DFT results

sulvanite Cu3NbS4 in P-43m | PBE | lattice parameter a 5.543 Å [expt.: a = 5.5 Å (294 K, diffraction)]
rock-salt LaS in Fm-3m | rVV10 | lattice parameter a 5.926 Å [expt.: a = 5.854 Å]
Ruddlesden-Popper Ba3Zr2S7 in P4_2/mnm | HSE06 | lattice parameter a 7.097 Å | unit cell dimension c 25.391 Å [expt.: a = 7.056, c = 25.371 Å (153 K, diffraction)]
Cs2Hg3I8 in Cm | revPBE+D3 (remark: it relaxed far from the starting structure) | lattice parameter a 7.370 Å | lattice constant b 21.881 Å | unit cell dimension c 7.614 Å | β angle 109.56 deg
alpha-V2C | r2SCAN+D3 | lattice parameter a 4.489 Å | lattice constant b 5.713 Å | unit cell dimension c 4.979 Å [expt.: a = 4.567, b = 5.744, c = 5.026 Å (diffraction, on the paper's own axes)]
fluorite CdF2 | SCAN | lattice parameter a 5.382 Å [expt.: a = 5.388 Å]
YNiSi3 in Cmmm | LAK | lattice parameter a 3.940 Å | lattice constant b 21.064 Å | unit cell dimension c 3.978 Å [expt.: a = 3.93, b = 21.021, c = 3.96 Å (single crystal, single-crystal X-ray diffraction, on the paper's own axes)]
AlB2-type ScB2 in P6/mmm | optB86b-vdW | lattice parameter a 3.138 Å | unit cell dimension c 3.508 Å [expt.: a = 3.148 Å (AlB2 type, X-ray powder diffraction)]
Fe2Ge3 in P-4c2 | OFR2 | lattice parameter a 5.469 Å | unit cell dimension c 8.876 Å [expt.: a = 5.599, c = 8.953 Å (single crystal, 298 K, single-crystal X-ray diffraction)]
Ba4Au3Ge20 in Pm-3n | HSEsol | lattice parameter a 10.734 Å [expt.: a = 10.797 Å (clathrate type I, 298 K)]
antifluorite Li2Te in Fm-3m | HSEsol | lattice parameter a 6.443 Å [expt.: a = 6.517 Å]
BaMn2As2 in I4/mmm | vdW-DF2 | lattice parameter a 4.208 Å | unit cell dimension c 13.882 Å [expt.: a = 4.169, c = 13.473 Å (tetragonal ThCr2Si2-type, single crystal, 293 K, single-crystal x-ray diffraction)]
La3CuGeSe7 in P6_3 | r2SCAN+rVV10 | lattice parameter a 10.718 Å | unit cell dimension c 6.154 Å [expt.: a = 10.62 Å (hexagonal)]
LaTe3 in Cmcm | AM05 | lattice parameter a 4.365 Å | lattice constant b 27.508 Å | unit cell dimension c 4.364 Å [expt.: a = 4.404, c = 4.421 Å (single crystal, synchrotron X-ray diffraction, on the paper's own axes)]
Li2MoO3(TeO3) in P21/c | LDA | lattice parameter a 5.262 Å | lattice constant b 12.819 Å | unit cell dimension c 8.255 Å | β angle 125.21 deg
CaV2O6 in C2/m | HSE06 (remark: it relaxed far from the starting structure) | lattice parameter a 10.697 Å | lattice constant b 3.632 Å | unit cell dimension c 7.140 Å | β angle 100.89 deg [expt.: a = 10.049, b = 3.671, c = 7.033 Å (powder XRD, on the paper's own axes)]